Formula  Space group  Theory  Result  lab value
MnFeSe₂  No. 8  r2SCAN+rVV10  energy of formation -0.56 eV per atom  -
NiReO₄  No. 14  a test of r2SCAN's magnetic order (no splitting calculated)  mean altermagnetic splitting in HSE06 0.000 eV  -
LaAg  Pnma  r2SCAN  bulk modulus 53 GPa  LaAg (Pm-3m): bulk modulus 48.9 GPa (270 K, from measured elastic constants)
β-AgI  P63mc  HSE06  computed band gap 2.53 eV  band gap 2.8 eV (wurtzite, 300 K)
ZnBe₂N₂  No. 139  r2SCAN  computed least direct gap 3.22 eV  -
Ba₃IrN₃  No. 176  PBE  energy of formation -0.46 eV per atom  -
CuInF₆  No. 148  r2SCAN  energy of formation -2.22 eV per atom  -
Sr₂AuBrF₂  No. 99  PBE  volume 22.6 Å³ per atom  -